| Formula | Space group | experimental value | Theory | Volume [Å³ per atom] |
|---|---|---|---|---|
| Li2PaTe3 | C2/m | - | r2SCAN+rVV10 | 28.6 |
| Y2IrSn6 | Cmmm | - | r²SCAN | 24.9 |
| ZrSn2 | Fddd | - | r²SCAN | 22.8 |
| Mg5Au | Cmcm | - | r²SCAN | 21.2 |
| C14H8Cl2F4Hg2O2 | Cc | - | r2SCAN+rVV10 | 12.3 |
| Ca3Zr2SnN6 | C2/m | - | r²SCAN | 13.2 |
| Rb3NdAc2S6 | C2/m | - | r2SCAN+rVV10 | 31.3 |
| TiCoSi | Pnma | - | r²SCAN | 12.9 |
| C11H14ClN3O3S | P-1 | - | r2SCAN+rVV10 | 9.6 |
| Zr2Rh2Zn | Immm | - | r²SCAN | 17.6 |
| FePt2Al4 | R-3m | - | r²SCAN | 14.9 |
| C12H8O4 | P-1 | volume = 11.15 Å³/atom (diffraction) | r2SCAN+rVV10 | 10.5 |